First-principles data

1. Rb₂TeSe₂ (space group Cmc2₁, No. 36): HSE06 average volume per atom 36.5 Å³/atom
2. NaNdO2 (space group I41/amd): PBEsol average volume per atom 14.7 Å³/atom
3. SnGe₂N₄ (space group Fd3̄m, No. 227): LDA average volume per atom 11.1 Å³/atom
4. ordered TiRhAs₀.₇₅P₀.₂₅ (space group P4̄3m, No. 215): PBEsol average volume per atom 16.2 Å³/atom
5. Ca4S3OCl4 (space group C2): rev-vdW-DF2 average volume per atom 22.4 Å³/atom
6. ordered Sn₀.₅Si₀.₅Pb₂ (space group Cm, No. 8): PBEsol average volume per atom 35.7 Å³/atom
7. ordered Mo₀.₅W₀.₅Pt (space group C2/m, No. 12): vdW-DF2 average volume per atom 16.7 Å³/atom
8. Li2BaAsP (space group Fmm2): vdW-DF-cx average volume per atom 21.0 Å³/atom
9. ordered Ge₀.₂₅Si₀.₇₅ (space group I4̄2d, No. 122): PBEsol average volume per atom 20.6 Å³/atom
10. VMoTaO6 (space group P-421m): r²SCAN average volume per atom 10.8 Å³/atom
11. Sr₃EuMg₄Bi₈ (space group Amm2, No. 38): PBEsol average volume per atom 30.3 Å³/atom
12. RuCuAl₃ (space group I4mm, No. 107): r²SCAN average volume per atom 13.5 Å³/atom
13. Cd4MgS3Se2 (space group Cm): r²SCAN average volume per atom 26.2 Å³/atom
14. Sc₅TiAs₆ (space group C2/m, No. 12): r²SCAN average volume per atom 19.9 Å³/atom
15. Cu₃Ni₃Sn₂ (space group Pm, No. 6): r²SCAN average volume per atom 13.2 Å³/atom
16. Ag₂TeCl₆ (space group R3̄, No. 148): r²SCAN+D3(BJ) average volume per atom 24.9 Å³/atom
17. Cs2SrSn2Se4 (space group C2/m): r²SCAN average volume per atom 35.5 Å³/atom
18. Ca2Ag2BiSb (space group Pmc21): SevenNet-l3i5 (machine-learned potential) average volume per atom 26.3 Å³/atom
19. WO₂ (space group P2₁/c, No. 14): PBEsol average volume per atom 9.9 Å³/atom; vs measured: volume = 11.09 Å³/atom (diffraction)
20. Sc₂Pd₂Sn (space group P4/mbm, No. 127): r²SCAN average volume per atom 18.9 Å³/atom
21. CaTl₂Br₄ (space group C2/m, No. 12): HSE06 average volume per atom 36.6 Å³/atom
22. Mg2La3In (space group P4/mmm): MACE-MPA-0 (machine-learned potential) average volume per atom 31.0 Å³/atom
23. Zr₆GaBi₂ (space group P6̄2m, No. 189): r²SCAN average volume per atom 22.8 Å³/atom
24. HfAuN (space group R3̄m, No. 166): r²SCAN average volume per atom 16.3 Å³/atom
25. Ba₂ScBiO₂Te₃ (space group Cm, No. 8): SevenNet-0 (machine-learned potential) average volume per atom 29.3 Å³/atom
26. Hf₃Te₂ (space group I4/mmm, No. 139): r²SCAN+D3(BJ) average volume per atom 24.7 Å³/atom
27. KCrO₂ (space group P6₃/mmc, No. 194): r²SCAN (remark: not the ground state) average volume per atom 12.0 Å³/atom; vs measured: KCrO2 (R-3m): volume = 11.97 Å³/atom (diffraction)
28. Nb₆CN₂ (space group P3̄1m, No. 162): PBEsol average volume per atom 13.4 Å³/atom
29. ordered Cs₀.₅K₀.₅AlTe₂ (space group C2, No. 5): HSE06 average volume per atom 40.7 Å³/atom
30. Ti5Co (space group P63/mmc): PBEsol average volume per atom 15.5 Å³/atom
31. Zr₃Sn (space group Pm3̄m, No. 221): r²SCAN average volume per atom 22.3 Å³/atom; vs measured: Zr3Sn (Pm-3n): volume = 22.31 Å³/atom (diffraction)
32. PtPdAuGa (space group P4mm, No. 99): PET-OMat-S (machine-learned potential) average volume per atom 15.8 Å³/atom